orthorhombic Ta₂ZnSn (Pmmm), -0.8% biaxial strain in the (001) plane | PBE | density of states within about 0.2 eV of the Fermi level: 0.536 states/eV per atom | energy relative to the unstrained cell: 2.343 meV/atom | mean in-plane stress, positive in tension: -2.559 GPa
rhombohedral ScInN₂ (R3̄m) | PBEsol | elastic constant C13: 102.3 GPa | elastic constant C33: 358.9 GPa | elastic constant C44: 86.13 GPa
rhombohedral sodium lutetium sulfide (R3̄m) | PBE | volume: 22.1 Å³/atom; vs expt.: volume 21.49 Å³/atom (293 K, diffraction)
trigonal Mn₂PdSSe₂ (P3m1) | r2SCAN | net moment: 1.33 μB/atom
Ga3O4 (Fd-3m) | PBEsol (remark: doubtful: it includes the strain energy of another functional's geometry) | energy of formation: -1.72 eV/atom
tetragonal BaSr₂Pb₃O₉ (P4/mmm) | r2SCAN (remark: doubtful) | density of states within about 0.4 eV of the Fermi level: 0.067 states/eV per atom
trigonal GeSi₃C₃Sn (P3m1), at 2 GPa | rev-vdW-DF2 | change in volume: -1.751 %
C54 TiSi2 (Fddd) | PET-OMat-S (machine-learned potential) | volume: 14.1 Å³/atom; vs expt.: volume 14.14 Å³/atom (diffraction)
tetragonal Sr₂Cu₃O₄Cl₂ (I4/mmm), on the lattice of Sr2Cu3O4Br2 | PBEsol (remark: doubtful) | net moment: 0.07 μB/atom
RuNi (P4/mmm) | r2SCAN | lowest optical phonon at the zone centre (negative if imaginary): 184.9 cm⁻¹
Ba2LaAg3O6 (P4/mmm) | SevenNet-0 (machine-learned potential) | volume: 18.4 Å³/atom
orthorhombic B₂NP (Pmm2), at 0.5 GPa | GFN1-xTB (tight binding) | volume: 12.1 Å³/atom
monoclinic Ga₄As₃Sb (Cm), +1.5% biaxial strain in the (001) plane, other dimensions held | PBEsol | energy relative to the unstrained cell: 4.602 meV/atom | mean in-plane stress, positive in tension: 2.119 GPa
hexagonal InGaSe₂ (P6̄m2), -0.8% biaxial strain in the (0001) plane | PET-OMAD-S+D3(BJ) (machine-learned potential) | volume: 24.9 Å³/atom
tetragonal SnGe (I4̄m2), at 4 GPa | PBEsol | density of states within about 0.2 eV of the Fermi level: 0.404 states/eV per atom | mean Fermi velocity: 13.02 10⁵ m/s
alpha-titanium, +5.4% shear strain between [0001] and [1-100] | MEAM (force field) | lowest optical phonon at the zone centre (negative if imaginary): 167.0 cm⁻¹
rhombohedral Ge₂C₃ (R3m), -2.25% biaxial strain in the (0001) plane, other dimensions held | LDA | calculated band gap: 0.00 eV
3C-silicon carbide (F4̄3m), -0.5% uniaxial strain along [001] | PBE | hole mass (harmonic mean over directions): 0.492 m_e | energy relative to the unstrained cell: 0.269 meV/atom | uniaxial stress, positive in tension: -1.589 GPa; vs expt.: unstrained SiC (3C, F-43m): hole mass 0.45 m_e
monoclinic ZrPtS₄ (C2/m), +1.6% uniaxial strain along [001] | optB88-vdW | calculated band gap: 0.31 eV
ScAl3N4 (Pm-3m) | PBE | volume: 9.4 Å³/atom
MgTiO3 (C2/m), +4.5% biaxial strain in the (001) plane | PBEsol | longest distance from O to its first shell of neighbours: 2.596 Å | strain normal to the (001) plane: -3.905 %
Ag2Sn2C3 (R3m) | PBEsol | density: 7.497 g/cm³ | mean distance to the nearest neighbour: 2.215 Å | lattice constant a: 3.508 Å | lattice constant c: 30.51 Å | mean distance from the Ag site to its first shell of neighbours: 2.388 Å
tetragonal Ru₃Ni₂ (P4/mmm) | SevenNet-0 (machine-learned potential) (remark: without LO-TO splitting) | top optical phonon: 249 cm-1
orthorhombic ZrTiGe₂ (Amm2) | AM05 | calculated band gap: 0.00 eV
NbAl2 (I4/mmm), at 9 GPa | LDA | calculated band gap: 0.00 eV
VLiI2F (P2/m) | MACE-MPA-0 (machine-learned potential) | volume: 27.0 Å³/atom
monoclinic HfZrGe₂O₈ (Cm) | PBEsol (remark: without LO-TO splitting) | top optical phonon: 874 cm-1
SnGe₅Te₃Se₃, ultrathin sheet | PBE+SOC (remark: doubtful) | electron affinity: 3.56 eV
monoclinic SiSn (Cm), -2% uniaxial strain along [010] | SevenNet-l3i5 (machine-learned potential) | volume: 27.0 Å³/atom
cryolite-type Na₃ScCl₆, -2.4% biaxial strain in the (001) plane, other dimensions held | PBE | lowest optical phonon at the zone centre (negative if imaginary): 39.86 cm⁻¹ | mean electronic relative permittivity: 2.939
rhombohedral SrPbF₄ (R3̄m) | PBE | elastic constant C13: 50.47 GPa | elastic constant C33: 96.40 GPa | elastic constant C44: 28.33 GPa | Poisson's ratio (Hill average): 0.325 | longitudinal speed of sound in a polycrystal: 4.120 km/s | transverse speed of sound in a polycrystal: 2.097 km/s
Sr2TiFeO6 (Fm-3m) | r2SCAN (remark: doubtful: the run may have ended in a false, metastable or unconverged electronic or spin state) | density of states within about 0.2 eV of the Fermi level: 0.403 states/eV per atom | spin polarisation near the Fermi level: -44.52 % | largest spin moment on one atom: 2.208 μB